DFT results

Calculations on Ge1 Mg1 Rh2 (P4/mmm) with r²SCAN yield a colour CIELAB (L*) of 76, a colour CIELAB (a*) of -1, a colour CIELAB (b*) of -2 and a colour CIELAB (C*) of 3.
Calculations on As4 Ba3 Nb1 (Pnma) with r²SCAN+rVV10 yield a nearest neighbours (Nb–As) of 2.42 Å and a nearest neighbours (Ba–As) of 3.24 Å.
With r²SCAN, we obtain for SrLaPd2 (P21/m) a unscreened plasma energy of free electrons of 3.46 eV, a least unscreened plasma energy over polarisations of 3.18 eV, a lowest plasmon of 9.92 eV, a sunlight absorbed by an opaque piece of 49 %, a daylight through a 10 nm film of 34 % and a width of hyperbolic range of 0.00 eV.
With r²SCAN+rVV10, we obtain for C4H6FO6Tb (C2/m) a hole mass (at 16° from c) of 6.3 m_e, a hole mass (along b) of 8.4 m_e and a hole mass (at 16° from the normal to the bc plane) of 24 m_e.
Calculations on Ag2 Mg3 Y1 (P6/mmm) with r²SCAN yield a mean Bader basin volume (Y) of 20.6 Å³, a mean Bader basin volume (Mg) of 9.6 Å³ and a mean Bader basin volume (Ag) of 40.2 Å³.
With r²SCAN, we obtain for Cu5Zn (Amm2) an interband ε2 (0.5 eV) of 53, an interband ε2 (0.75 eV) of 20, an interband ε2 (1 eV) of 12, an interband ε2 (1.25 eV) of 15, an interband ε2 (1.5 eV) of 17 and an interband ε2 (2 eV) of 10.
Calculations on Cu1 Hf6 P2 (P-62m) with r²SCAN yield an absorption of a small sphere in water (400 to 700 nm) of 14 μm²/μm³ and an absorption of a small sphere in water (700 to 1350 nm) of 4.7 μm²/μm³.
Calculations on Ce3 Pd5 Si1 (Imma) with r²SCAN yield a resistivity times mean free path along worst axis of 38.4 ×10⁻¹⁶ Ω m² and a spin polarisation of current of -36 %.
With r²SCAN, we obtain for Ca3 Si4 Sr2 (P2_1/c) a volume of 27.4 Å³/atom.
Calculations on Ga2 S3 (R-3m) with r²SCAN+rVV10 yield a shear modulus of 26.8 GPa, a Young's modulus of 67.7 GPa, a Poisson ratio of 0.26, a density of 4.15 g/cm³, a hydrostatic bulk modulus of 35.1 GPa and a universal anisotropy index of 3.1. Experimentally, Ga2 S3 (Cc) has a bulk modulus of 47 GPa (powder, high-pressure X-ray diffraction). Experimentally, Ga2 S3 (monoclinic, Cc) has a density of 3.7 g/cm³ (298 K).
Calculations on Li2PbGeBr6 (R3) with r²SCAN+rVV10 yield a nearest neighbours (Li–Br) of 2.60 Å, a nearest neighbours (Ge–Br) of 2.66 Å and a nearest neighbours (Pb–Br) of 2.95 Å.
Calculations on O11 P2 Te3 (P2_1/c) with r²SCAN yield a bulk over shear modulus of 1.39, a longitudinal sound speed of 4.00 km/s, a transverse sound speed of 2.42 km/s, a mean sound speed of 2.68 km/s, a Debye temperature of 330 K and a minimum lattice thermal conductivity of 0.84 W/(m K).
Calculations on Cu1 Ga1 Nb1 (P2_1/m) with r²SCAN yield a states at the Fermi level per eV per atom of its element (Nb 4d) of 0.75, a states at the Fermi level per eV per atom of its element (Cu 3d) of 0.096, a states at the Fermi level per eV per atom of its element (Ga 4s) of 0.032 and a states at the Fermi level per eV per atom of its element (Ga 4p) of 0.23.
With r²SCAN, we obtain for Hg3 Tl1 (Pm-3m) an interband ε2 (3 eV) of 11 and an interband ε2 (5 eV) of 3.1.
Calculations on Au2 Ba8 In1 N1 (Cmmm) with r²SCAN yield a field gradient Vzz (In) of -13.4 ×10²¹ V/m², a field gradient's asymmetry (In) of 0.17, a quadrupole coupling size (In) of 249 MHz, a highest NQR line (In) of 41.4 MHz, a field gradient Vzz (N) of 0.46 ×10²¹ V/m² and a field gradient's asymmetry (N) of 0.78.
Calculations on Ir1 Pt2 Rh3 (P4/mmm) with r²SCAN yield a plasma frequency of 6.70 eV, a rms Fermi velocity of 4.66 ×10⁵ m/s, a resistivity times mean free path of 5.56 ×10⁻¹⁶ Ω m², a lowest plasma frequency of 4.89 eV, a highest plasma frequency of 7.44 eV and a resistivity times mean free path along best axis of 4.45 ×10⁻¹⁶ Ω m².
Calculations on La1 Sc1 Zn10 (Pmmm) with r²SCAN yield a mean Bader basin volume (La) of 22.5 Å³, a mean Bader basin volume (Sc) of 13.2 Å³ and a mean Bader basin volume (Zn) of 16.5 Å³.
With r²SCAN, we obtain for Pt12 Sc3 Ta1 (P4/mmm) an elastic constant (C11) of 336 GPa, an elastic constant (C12) of 180 GPa, an elastic constant (C13) of 181 GPa, an elastic constant (C33) of 330 GPa, an elastic constant (C44) of 128 GPa and an elastic constant (C66) of 129 GPa.
Calculations on Sc5TaRu6 (Cmmm) with r²SCAN yield an absorption of a small sphere in water (400 to 700 nm) of 11 μm²/μm³ and an absorption of a small sphere in water (700 to 1350 nm) of 9.4 μm²/μm³.
With r²SCAN+rVV10, we obtain for NiP2Se6 (C2) an electron mass within layers of 1.2 m_e, an electron density of states mass of 2.5 m_e, an effective density of conduction states at 300 K of 9.8e+19 per cm³, a distance to the next conduction band of 0.25 eV, a hole mass of 0.88 m_e and a hole mass within layers of 0.64 m_e.
Calculations on F4 La2 Te1 (R-3m) with r²SCAN yield an electron mass (in the ab plane) of 3.9 m_e and an electron mass (along c) of 27 m_e.
With r²SCAN, we obtain for KCuFeS2 (I-4m2) an electron mass (in the ab plane) of 1.1 m_e and an electron mass (along c) of 1.0 m_e.
Calculations on Br4 Cl8 Pd3 Rb6 (Amm2) with r²SCAN with spin–orbit coupling yield a valence spin splitting of 0.00 meV and a conduction spin splitting of 0.00 meV.
With HSE, we obtain for Br7 Cs2 Rb1 Tl2 (I4/mmm) a theoretical band gap of 0.00 eV.
With r²SCAN, we obtain for YPd4CuGa2 (R-3m) an interband ε2 (0.5 eV) of 79, an interband ε2 (0.75 eV) of 38, an interband ε2 (1 eV) of 25, an interband ε2 (1.25 eV) of 20, an interband ε2 (1.5 eV) of 17 and an interband ε2 (2 eV) of 10.
Calculations on Ge1 Hg1 Li2 O4 (I-42m) with r²SCAN yield an energy above hull of 20 meV/atom, a cohesive energy of 4.04 eV/atom, a density of 6.20 g/cm³ and a formation energy with spin-orbit coupling of -1.679 eV/atom.
Calculations on Cs1 F6 H3 Pb1 (R-3) with r²SCAN yield a r2SCAN gap without the coupling of 5.80 eV.
Calculations on Ca2 Mg1 S4 Y1 (P2/m) with r²SCAN yield a resistivity times mean free path along worst axis of 32.1 ×10⁻¹⁶ Ω m².
With r²SCAN, we obtain for F8 Na2 Pd1 Sn1 (P-1) a mean electron effective mass of 5.30 m_e.
Calculations on La2Cu4AgAl3 (P-4m2) with r²SCAN yield a reflectance (450 nm) of 52 %, a reflectance (550 nm) of 55 %, a reflectance (633 nm) of 61 % and a reflectance (650 nm) of 62 %.
With r²SCAN, we obtain for Ag1 Ni1 Sr3 (C2/m) a volume of 35.6 Å³/atom.
With HSE, we obtain for O3 S1 Sr1 (P2_1/m) a theoretical band gap of 5.97 eV.